Calculated properties

Formula, Space group, System, experiment, Method, Remark, Result
Ba2ThO4, Pbam, (101) surface, -, r²SCAN, -, γ_surf 0.78 J m⁻²
GeHgS4Zn, I-4, -, -, r²SCAN, -, cell volume per atom 22.4 Å³/atom
As4Sc5Te(1 0 5), Immm, -, -, LDA, -, γ_surf 0.79 J m⁻²
ferroelectric orthorhombic hafnium oxide, -, -, HfO2 (phase not stated): electronic permittivity = 4 (from refractive index squared), r²SCAN, -, electronic contribution to the dielectric constant from r2SCAN 4.70
BaTaO2N, P4/mmm, -, -, derived from a search for surface states (r²SCAN), the crystal distorts in a learned potential, surface band gap as a percentage of the bulk gap at the semi-local level 100 %
Al9Ni2Rb(11-20), P6/mmm, non-spin-polarized, -, r²SCAN, -, work function Φ 3.98 eV
CaSnTeO6, P312, (10-11) surface, -, r²SCAN, may be polar, γ_surf 1.18 J m⁻²
2H-copper aluminum oxide, P63/mmc, -, -, DD-r²SCANH with spin-orbit coupling, -, computed bandgap energy 3.96 eV
C12Cd11GaN24(1 0 1), C2/m, -, -, r²SCAN, -, γ_surf 0.28 J m⁻²
NdRbTe4, P4/nbm, -, volume = 36.10 Å³/atom (diffraction), r²SCAN+rVV10, -, cell volume per atom 36.3 Å³/atom
ordered FeGe0.5Si0.5(0 0 1), P4/mmm, non-spin-polarized, -, r²SCAN, -, work function Φ 4.55 eV
Pb2Ti3O8, C2/m, interstitial Cu, -, "the study of a defect (r²SCAN+rVV10, against HSE06's band edges)", -, "defect formation energy for a midgap Fermi level, minimized over the allowed atomic chemical potentials 1.06 eV; interstitial formation energy at mid-gap (elemental reference) 1.06 eV"
In3N4Y, Cm, -, -, r²SCAN, -, donor level depth EC − ED (hydrogenic model) 9.9 meV; donor Bohr radius 57.5 Å; total (electronic + ionic) dielectric constant ε0 for screening of a point charge 12.7
CdInPSe, Pmn21, -, -, r²SCAN, -, magnetization M 0.00 μB per atom
wurtzite InP, P63mc, Be on In's site, -, "the study of a defect (r²SCAN, against HSE06's band edges)", -, "defect formation energy for a midgap Fermi level, minimized over the allowed atomic chemical potentials 0.61 eV"
LaNi2Rh3, P6/mmm, "(21-32) surface, no spin", -, r²SCAN, -, γ_surf 2.01 J m⁻²
La3GdO6, Ia-3, -, -, r²SCAN, -, cell volume per atom 17.8 Å³/atom
GeIn2O6Zn(11-26), R3, -, -, r²SCAN, -, γ_surf 1.34 J m⁻²
Zr40Al10C20N, Amm2, no spin, -, r²SCAN, -, E_form -0.74 eV/atom
GaPtSn, F-43m, -, -, r²SCAN+rVV10, -, ρ_calc 10.72 g/cm^3; E_compound − E_competing phases -2 meV per atom; E_coh 4.71 eV/atom; N(EF) 0.30 per eV per atom
Hf4O32Sr23Ti, Cmmm, -, -, r²SCAN0, -, cell volume per atom 16.9 Å³/atom
B3Fe5, I4/mcm, -, -, r²SCAN, -, magnetization M 1.45 μB per atom
CrFe2AlB4, Pmmm, -, -, r²SCAN, -, computed bandgap energy 0.00 eV
Sc3Si3Zr2(11-22), P63/mcm, -, -, r²SCAN, -, work function Φ 3.62 eV
Ag12Al5Ca2(10-11), R-3m, -, -, the study of adsorption in HSE06 (starting from r²SCAN's structures), -, DFT-HSE06 adsorption energy of atomic sulfur -2.053 eV
AgCu7, Fm-3m, interstitial C, -, r²SCAN, -, ΔV_rel(C_i) 8.6 Å³; M_tot(host cell + one C atom) − M_tot(host cell) 0.00 Bohr magnetons
Cu3La4Pd, Pmm2, -, -, r²SCAN, the magnetic order is undecided, maximum local moment m_max 0.06 Bohr magnetons; saturation magnetisation μ_0M_s 0.02 T; abs((N_↑ − N_↓)/(N_↑ + N_↓)) at EF 1 %
Rh17S15, Pm-3m, (100) surface, -, r²SCAN, -, γ_surf 1.15 J m⁻²
Li2SiO3 (lithium metasilicate), Cmc21, -, -, HSE, -, computed minimum vertical gap between the valence and conduction bands 7.49 eV
As2Sc5Se, Pnma, -, -, r²SCAN+rVV10, -, magnetization M 0.00 μB per atom
PrTe2Tl, R-3m, -, -, derived from a search for surface states (r²SCAN+rVV10), "a narrow gap among heavy atoms, without spin-orbit coupling; 4f levels left out", surface band gap as a percentage of the bulk gap at the semi-local level 100 %
Ga4S7Sn, Pc, -, -, r²SCAN, -, electronic contribution to the dielectric constant from r2SCAN 5.55